DFT results

Experiment gives unstrained CuC4N6 (Pnnm) an ordered moment of 1.05 μB (powder, for Cu). Calculations on tetragonal CuC4N6 (P4_2/mnm) (on the lattice of MnC4N6) with SCAN+rVV10 yield a hole effective mass m_h* harmonically averaged over directions of 2.716 m0 and a largest atomic spin magnetic moment of 0.724 μB.
With PET-MAD-S 1.6 (machine-learned potential), we obtain for trigonal Ti2W2Cu3 (P3m1) an average volume per atom of 14.0 Å³ per atom.
With r2SCAN+rVV10, we obtain for trigonal WTiS2Se2 (P3m1) a crystallographic density D_x of 6.288 g/cm^3, a ⟨d_NN⟩ of 2.483 Å, a unit-cell parameter a of 3.369 Å, a unit-cell edge length c of 12.19 Å and a mean bond length between the Ti site and its 6 nearest neighbours of 2.415 Å.
In the lab, CoPd3 (alloy, Fm-3m) shows a saturation moment per atom of 0.85 μB (magnetic induction). With AM05, we obtain for orthorhombic CoPd3 (Pmmn) (spins 90° spiral) a net magnetization of 0.00 μB per atom.
Calculations on rhombohedral perovskite BiAlO3 (-1% biaxial strain in the (11-20) plane) with r2SCAN+D4 yield a computed minimum direct energy gap of 3.432 eV.
Calculations on monoclinic Cd4Mg6TeS3Se6 (Pm) with r²SCAN (remark: doubtful: it includes the strain energy of another functional's geometry) yield a ΔE_f of -1.16 eV/atom.
Calculations on hexagonal Hf3TaAl2C2 (P-6m2) with GGA-PBEsol yield a N(E) within ~0.4 eV of E_F of 0.320 states/eV per atom and an E − E(P3m1 ordering) of 0.983 meV atom⁻¹.
With GGA-PBEsol, we obtain for Ni4SnSi3 (Cmm2) an average volume per atom of 12.6 Å³ per atom.
Calculations on monoclinic Na2CdPbO4 (P2/m) with GGA-PBEsol yield a ΔE_f of -1.32 eV/atom.
Calculations on orthorhombic TiCu2 (Cmcm) (+0.75% uniaxial strain along [001]) with EAM (force field) (remark: doubtful: it relaxed to a cell whose proportions differ from the given one's by over 8%) yield an average volume per atom of 13.9 Å³ per atom.
With r²SCAN, we obtain for hexagonal HfTiAsB (P6_3mc) (on the lattice of HfTiAsP) a N(E) within ~0.2 eV of E_F of 0.360 states/eV per atom, a G_Hill of 69.31 GPa, an E_Hill of 166.3 GPa, a C11 of 156.8 GPa, a C12 of 42.54 GPa and a C13 of 60.14 GPa.
Calculations on rhombohedral V6GaN (R-3) with r²SCAN yield an average volume per atom of 12.6 Å³ per atom.
With HSE, we obtain for tetragonal Re2Co2Pd2GaAl (P-4m2) (remark: doubtful) an average volume per atom of 13.8 Å³ per atom.
With r²SCAN, we obtain for Mg4HgSe5 (R-3m) a computed band gap E_g of 0.58 eV.
With HSE06+D3, we obtain for triclinic C2H7N3Se2 (P-1) a crystallographic density D_x of 2.583 g/cm^3, a ⟨d_NN⟩ of 1.213 Å, a unit-cell parameter a of 4.725 Å, a b-axis length of 7.204 Å, a unit-cell edge length c of 9.013 Å and a d_avg (Se site to first-shell neighbours) of 1.881 Å.
Calculations on monoclinic C6H9N3S2 (P2_1) (+1.5% biaxial strain in the (001) plane) with rVV10 yield an average volume per atom of 11.9 Å³ per atom.